Computed values

When Si (Fd-3m) is measured, the volume is 20.02 Å³/atom (300 K, diffraction). With GGA-PBE, we obtain for R8 elemental silicon a volume per atom of 18.3 Å3/atom.
As measured, Ti3Ir (Pm-3n) has a = 5.012 Å (experimental value quoted from ICSD 641115). With GGA-PBE, we obtain for A15 Ti3Ir (Pm-3n, No. 223) a lattice constant a of 5.011 Å.
Calculations on 2H-MoSSe (P63mc, No. 186) with r2SCAN+D3(BJ) yield a lattice constant a of 3.234 Å and a unit-cell parameter c of 12.64 Å.
Measurements on Pd (Fm-3m) find a volume of 14.71 Å³/atom (diffraction). Calculations on face-centered cubic palladium with GGA-PBE yield a volume per atom of 15.4 Å3/atom.
With r²SCAN, we obtain for a Va(Ti)× center (site 3 of 3) in Ti8Si7Ge (C2/m, No. 12) (32-atom supercell, referenced to the pure elements) (remark: doubtful: it includes the strain energy of another functional's geometry) a ΔE_f of 1.48 eV.
Calculations on Sc2InN3 (Immm) with GLLB-SC yield a calculated band gap of 2.75 eV.
With LDA, we obtain for YSc3O6 (yttrium scandium oxide) (R3, No. 146) a Γ-point frequency of the computational cell's topmost phonon branch of 655.0 cm^-1.
Calculations on an Ag(Pt) center in intermetallic MnPt2Ni9 (P2/m, No. 10) (1/4 substitution) with GGA-PBE yield an electronic DOS in a window of about ±0.4 eV centered on the Fermi energy of 1.275 states/eV per atom, a spin polarization near the Fermi level of -41.66 %, a M_tot per cell of 18.89 Bohr magnetons and a maximum atom-resolved spin moment of 3.330 Bohr magnetons.
With PET-MAD-S 1.6 (machine-learned potential), we obtain for NbSiC2 (P63mc, No. 186) a volume per atom of 12.3 Å3/atom.
With GGA-PBEsol, we obtain for a neutral Nb vacancy in ferroelectric LiNbO3 (R3c) (40-atom cell, from the pure elements) a ΔE_f of 17.53 eV.
Calculations on O substituting for N (next to 6 Sc) in Y2Sc3N5 (I4/mmm) (20% O) with GGA-PBE (remark: doubtful) yield a M_tot per cell of 0.078 Bohr magnetons and a maximum atom-resolved spin moment of 0.032 Bohr magnetons.
With GGA-PBEsol, we obtain for a C(N) center (site 1 of 2) in orthorhombic magnesium silicon nitride (1/16 substitution) a lattice constant a of 5.338 Å, a lattice parameter b of 6.484 Å, a unit-cell parameter c of 4.990 Å, an average distance from the dopant site to its 2 nearest neighbors of 1.830 Å and a volume change per atom of 1.285 %.
With GGA-PBEsol, we obtain for the (101) surface of Na2Au (I4/mcm) (10.9 Å film) a calculated band gap of 0.00 eV.
With PBE0@PBE, we obtain for the (100) surface of KLiZnS2 (potassium lithium zinc sulfide) (I-4m2, No. 119) (5.9 Å slab) a calculated min. direct gap of 3.134 eV.
With GGA-PBEsol, we obtain for TiNbO4 (titanium niobium oxide) (Cmmm, No. 65) an electronic DOS in a window of about ±0.2 eV centered on the Fermi energy of 0.572 states/eV per atom.
Calculations on Li4AgCuSb2 (lithium silver copper antimonide) (R3m, No. 160) with r2SCAN+D4 yield an E_form of -0.48 eV per atom.